Simulation summary

LaOsSi$_3$ (I4mm) / HSE / volume per atom: 18 Å³/atom
YAuSn (P6$_3$mc) / GGA-PBEsol / volume per atom: 23 Å³/atom; vs experiment: volume = 22.87 Å³/atom (diffraction)
GdTi$_2$Mn$_3$ (P4/mmm) / r²SCAN (remark: not the ground state; doubtful) / volume per atom: 18 Å³/atom
Cs$_4$I$_3$F (Pm$\bar{3}$m) / GGA-PBEsol / volume per atom: 52 Å³/atom
Ba4Tl3InSb4 (Cm) / PET-OMat-S (machine-learned potential) / volume per atom: 40 Å³/atom
XA-type Fe$_2$CoSi / HSE / volume per atom: 11 Å³/atom
Hf$_4$RhIn (P4/mmm), +1.2% biaxial strain in the (001) plane / HSE / volume per atom: 21 Å³/atom
alpha-bismuth, -0.8% biaxial strain in the (11-20) plane / PET-OMat-S (machine-learned potential) / volume per atom: 36 Å³/atom; vs experiment: unstrained Bi (R-3m): volume = 35.39 Å³/atom (diffraction)
La2Y2TeSe3At4 (Cm) / PET-MAD-S 1.6+D3(BJ) (machine-learned potential) / volume per atom: 37 Å³/atom
hafnium trisulfide (P2$_1$/m) / optB88-vdW / volume per atom: 21 Å³/atom
Sn$_4$MgS$_5$ (R$\bar{3}$m) / r²SCAN / volume per atom: 23 Å³/atom
CsNbCl6 (R-3), at 4 GPa / PET-MAD-S 1.6 (machine-learned potential) / volume per atom: 25 Å³/atom
In$_2$PSb (R3m) / N12 / volume per atom: 30 Å³/atom
gamma''-NbNi$_3$ (I4/mmm), +0.5% uniaxial strain along [110] / GGA-PBEsol / volume per atom: 12 Å³/atom; vs experiment: unstrained NbNi3 (I4/mmm): volume = 12.14 Å³/atom (diffraction)
Li$_2$HgSiTe$_4$ (I$\bar{4}$2m) / r2SCAN+D4 / volume per atom: 30 Å³/atom
TaAg$_2$Cu$_3$ (P4mm), at 8 GPa / DFT-LDA / volume per atom: 13 Å³/atom